DFT results

SCAN run on antifluorite Rb2Se (Fm-3m, cubic), at 4 GPa finished: volume = 36.3 Å³ per atom; vs observed: Rb2Se (Fm-3m) at ambient pressure: volume 42.97 Å³/atom (diffraction)